DFT results

Crystal; Space group; System; Method; Remark; Result; lab value
Al2PtTi; P4/mmm; -; PET-OMAD-S (machine-learned potential); -; "elastic modulus C44 88.15 GPa; ν_H 0.311; polycrystalline longitudinal sound velocity 5.241 km s⁻¹; transverse wave speed c_T in a polycrystalline solid 2.744 km s⁻¹; θ_D from the mean sound velocity 372.1 K"; -
InNb6Ta; Pm-3; -; GGA-PBEsol; -; compression modulus 179 GPa; -
AlB3P2Sb2; Cmm2; -; DFT-LDA; doubtful: it includes the strain energy of another functional's geometry; heat of formation 0.19 eV atom⁻¹; -
Ba2ZnAl; P4/mmm; -; HSE06 hybrid DFT; -; "density of states within about 0.2 eV of the Fermi energy 0.657 states/eV per atom; mean Fermi speed 4.202 10⁵ m/s; Hill shear modulus 16.50 GPa; Hill Young's modulus E_H 39.65 GPa; elastic modulus C11 46.44 GPa; elastic modulus C12 5.30 GPa"; -
alpha-Mg3Sb2; -; +1% [0001] uniaxial strain; r2SCAN meta-GGA; -; "wavenumber of the lowest-lying optical phonon at the Brillouin zone centre (negative if imaginary) 76.77 cm^-1; Tr(κ_L)/3 at 300 K 1.321 W/(m K); phonon thermal conductivity perpendicular to the c-axis at 300 K 1.244 W/(m K); mean κ_lat of the monoisotopic crystal at T = 300 K 1.332 W/(m K)"; unstrained Mg3Sb2 (P-3m1): thermal conductivity 2.08 W/(m K) (295 K), thermal conductivity 1.55 W/(m K) (single crystal, in the basal plane, steady state below 300 K)
ordered In0.5Al0.5P0.5Sb0.5; P-4m2; -; GGA-PBEsol; -; "elastic modulus C44 36.76 GPa; ν_H 0.288; Vickers hardness (empirical model) 4.462 GPa; polycrystalline longitudinal sound velocity 4.684 km s⁻¹; transverse wave speed c_T in a polycrystalline solid 2.556 km s⁻¹; θ_D from the mean sound velocity 282.8 K"; -
Lu2Sn2O7; Fd-3m; -; r2SCAN+D3(BJ)-ATM; -; heat of formation -2.84 eV atom⁻¹; -
WAgPtNi; I-4m2; -; HSE06 hybrid DFT; -; volume per atom 14.3 Å³ per atom; -
CHf2N3Ti2; Pmmm; using the Hf2Zr2CN3 cell parameters; r2SCAN meta-GGA; -; density of states within about 0.2 eV of the Fermi energy 0.375 states/eV per atom; -
Mo3Nb2; R-3m; -; r2SCAN meta-GGA; -; wavenumber of the lowest-lying optical phonon at the Brillouin zone centre (negative if imaginary) 200.0 cm^-1; -
CaAs2S4; R-3m; -; HSE06+D3(BJ); -; heat of formation -0.74 eV atom⁻¹; -
AlIrTiZn; F-43m; -; TASK; -; computed lowest direct bandgap 1.225 eV; -